Ga$_2$GeS [I$\bar{4}$2d, #122] (start: r²SCAN) was studied in GW (G0W0 from r2SCAN), where its computed VBM–CBM gap equals 1.7 eV.
Within hybrid DFT (HSE06), Al$_8$CoBe$_8$Si$_7$N$_{24}$ [P1, #1] is found to have a computed VBM–CBM gap of 2.4 eV.
NiPt(CN)$_6$ (nickel hexacyanoplatinate) [Fm$\bar{3}$m, #225] was studied in hybrid DFT (HSE06), where its computed VBM–CBM gap equals 6.1 eV.
ThSc2Mg [Fm-3m] was studied in DFT (r2SCAN), where its computed VBM–CBM gap equals 0.0 eV.
Within hybrid DFT (HSE06), Y$_2$O$_2$(CN$_2$) (yttrium oxycyanamide) [P$\bar{3}$m1, #164] is found to have a computed VBM–CBM gap of 5.2 eV.
CuBi$_3$Ge$_6$O$_{18}$ [P1, #1] was studied in r2SCANh, where its computed VBM–CBM gap equals 1.9 eV.
Within DFT (r2SCAN), ScAu$_2$Al intermetallic [Fm$\bar{3}$m, #225] is found to have a computed VBM–CBM gap of 0.0 eV. Measurements on it find a band gap of 0 eV (a metal, no gap).
Within hybrid DFT (HSE06), CrBr$_2$Cl [C2/m, #12] is found to have a computed VBM–CBM gap of 3.0 eV.
Within hybrid DFT (HSE06), ordered Mg$_{0.2}$Cd$_{0.8}$Te [I$\bar{4}$, #82] is found to have a computed VBM–CBM gap of 1.9 eV.
AuCu$_7$P$_8$N$_{16}$ [I$\bar{4}$, #82] was studied in B3LYP, where its computed VBM–CBM gap equals 3.7 eV.
Within r2SCAN+rVV10, Bi2MgTiO6 [Pc] is found to have a computed VBM–CBM gap of 2.9 eV.
Within DFT (r2SCAN), ordered ZrGe$_{0.5}$Si$_{0.5}$ [P$\bar{6}$m2, #187] (spin polarization neglected) is found to have a computed VBM–CBM gap of 0.0 eV.
tantalum zinc nitride (Ta$_3$Zn$_3$N) [Fd$\bar{3}$m, #227] was studied in DFT (r2SCAN), where its computed VBM–CBM gap equals 0.0 eV.
Within G0W0 with spin-orbit coupling, yttrium gallium nitride (YGa$_7$N$_8$) [Cm, #8] is found to have a computed VBM–CBM gap of 3.1 eV.
Within DFT (r2SCAN), TiCa$_{48}$Ge$_7$O$_{64}$ [Fm$\bar{3}$m, #225] is found to have a computed VBM–CBM gap of 3.4 eV.
Zn2SiO4 [I-42d] was studied in r2SCANh, where its computed VBM–CBM gap equals 4.4 eV. In the lab, Zn2SiO4 (willemite, R-3) shows a band gap of 5.4 eV.
Within DD-RSH-CAM, Li$_2$SiO$_3$ (lithium metasilicate) [Cmc2$_1$, #36] is found to have a computed VBM–CBM gap of 9.8 eV.
Within hybrid DFT (HSE06), Bi$_4$As$_2$S$_3$ [P$\bar{3}$m1, #164] (remark: without spin-orbit coupling) is found to have a computed VBM–CBM gap of 0.9 eV.
Within G0W0 with spin-orbit coupling, Cs$_3$SbI [C2/m, #12] is found to have a computed VBM–CBM gap of 1.4 eV.
Within hybrid DFT (HSE06), magnesium cadmium zinc telluride (MgCd$_2$ZnTe$_4$) [I$\bar{4}$, #82] is found to have a computed VBM–CBM gap of 2.0 eV.
Within r2SCAN+rVV10, magnesium beryllium telluride (MgBe$_2$Te$_3$) [Cc, #9] is found to have a computed VBM–CBM gap of 2.4 eV.
vanadium aluminum carbide (V$_{12}$Al$_3$C$_8$) [P6$_3$/mcm, #193] was studied in DFT-PBEsol, where its computed VBM–CBM gap equals 0.0 eV.
Within HSEsol, rubidium cadmium tin iodide (Rb$_{24}$Cd$_7$SnI$_{40}$) [I$\bar{4}$m2, #119] is found to have a computed VBM–CBM gap of 3.1 eV.
Within DD-RSH-CAM with spin-orbit coupling, In$_7$BiSi$_8$O$_{28}$ [C2, #5] is found to have a computed VBM–CBM gap of 5.7 eV.